Calculated properties

tetragonal zirconium silicate (#141), uniaxial strain ε = -4.5% along [110]; PET-MAD-S 1.6 (machine-learned potential); volume 10.8 A^3/atom [experiment: unstrained ZrSiO4 (I41/amd): volume 10.94 Å³/atom (diffraction)]
cubic Co2InSb (#225), 4 GPa; r2SCAN; total magnetic moment per atom 0.47 μB per atom
trigonal SnWS3Se (#156); PBE+D3(BJ); formation energy from the elements -0.42 eV atom⁻¹
tetragonal aluminum tantalate (#119); r2SCAN; volume 11.4 A^3/atom [experiment: AlTaO4 (C2/m): volume 11.73 Å³/atom (diffraction)]